DFT results

When phosphonium bromide (P4/nmm, tetragonal) is calculated with HSE06, the theoretical electronic band gap is 5.31 eV. When Cs2RbAg2GaS4 (P21/c, monoclinic) (temperature: 300) is calculated with r²SCAN+rVV10, the r2SCAN Boltzmann-transport lattice thermal conductivity κl along the best-conducting direction at 300 K is 0.36 W/(m K), the isotropic average of the lattice thermal conductivity tensor at 300 K without isotopic disorder (phonon Boltzmann equation, r2SCAN meta-GGA) is 0.34 W/(m K), the r2SCAN BTE 4ph share of heat-carrying phonon scattering at T = 300 K is 23.0 %, the thermal-conductivity-weighted median phonon mean free path at 300 K from r2SCAN BTE calculations is 9.9 nm, the κL along a at 300 K (BTE, r2SCAN) is 0.32 W/(m K) and the phonon thermal conductivity along b at 300 K from r²SCAN Boltzmann transport calculations is 0.36 W/(m K). When Sc2HfAu6 (I4/mmm) is calculated with PBEsol, the electron-phonon resistivity at 300 K is 16.9 μΩ-cm. We ran rev-vdW-DF2 on Na2N (Cmm2, orthorhombic) and found that its ρ is 1.22 g/cm3, its signed distance to the hull of all other phases (positive above) is 86 meV atom⁻¹ and its Fermi-level density of states is 0.53 per eV per atom. We ran r2SCAN on GaAl6Sb7 (R3, rhombohedral) and found that its net magnetization is 0.00 μB per atom. We ran r2SCAN on Cs3CuGeTe4 (P212121, orthorhombic) and found that its ρ is 4.66 g/cm3, its signed distance to the hull of all other phases (positive above) is 44 meV atom⁻¹ and its atomisation energy per atom is 2.87 eV atom⁻¹. Experimentally, CoO(OH) (P63/mmc) has a volume of 7.77 Å³/atom (diffraction). When cobalt(III) oxide hydroxide (R3m, rhombohedral) is calculated with r2SCAN, the average volume per atom is 7.7 A^3/atom. We ran Boltzmann equation in PET-MAD, on a structure that the potential relaxed and DFT didn't on Cs3Cu5O4 (C2/m, monoclinic) (temperature: 300) and found that its mean LTC at 300 K (phonon Boltzmann equation, machine-learned force field) is 0.37 W/(m K), its lattice thermal conductivity along the most conductive direction at 300 K from the Boltzmann transport equation with a machine-learned potential is 0.51 W/(m K), its lowest directional lattice thermal conductivity at 300 K from the Boltzmann transport equation with a machine-learning interatomic potential is 0.23 W/(m K), its max/min LTC anisotropy at 300 K (MLIP-BTE) is 2.17, its average lattice thermal conductivity without isotope scattering at 300 K from the Boltzmann transport equation with a machine-learned interatomic potential is 0.37 W/(m K) and its average phonon broadening relative to mode frequency at 300 K from the BTE with a machine-learning force field is 7.16 %. We ran HSE06 on CdPtO3 (Pmma, orthorhombic) and found that its theoretical smallest valence-to-conduction band separation at the same k-point is 2.83 eV and its ρ is 9.73 g/cm3. We ran r2SCAN on cubic lanthanum sesquioxide (temperature: 300) and found that its lattice thermal conductivity along [001] at 300 K obtained by solving the BTE with r2SCAN force constants is 6.47 W/(m K). When NaCu3Co4O12 (Im-3, cubic) is calculated with r²SCANh, the ρ is 6.21 g/cm3 and the signed distance to the hull of all other phases (positive above) is 117 meV atom⁻¹. When lutetium hafnate (C2/m, monoclinic) is calculated with HSE06, the theoretical electronic band gap is 5.76 eV. In experiments on YOF (R-3m), the band gap is 7.2 eV (powder). When tetragonal yttrium oxide fluoride is calculated with HSE06, the theoretical electronic band gap is 6.64 eV. When ScGe2SbSe5 (P3m1, trigonal) (gap: HSE06, wavelength: 365, period: 100, width: 30, height: 150) is calculated with an index that was given by hand (remark: a lower bound, with an index that was given by hand), the wire grid polarizer contrast ratio at 365 nm is 67.6 dB. When ScSbTe3 (R3m, rhombohedral) is calculated with HSE06, the theoretical smallest valence-to-conduction band separation at the same k-point is 0.85 eV. When CaTi2O5 (Pmmn, orthorhombic) is calculated with HSE06, the theoretical smallest valence-to-conduction band separation at the same k-point is 4.83 eV.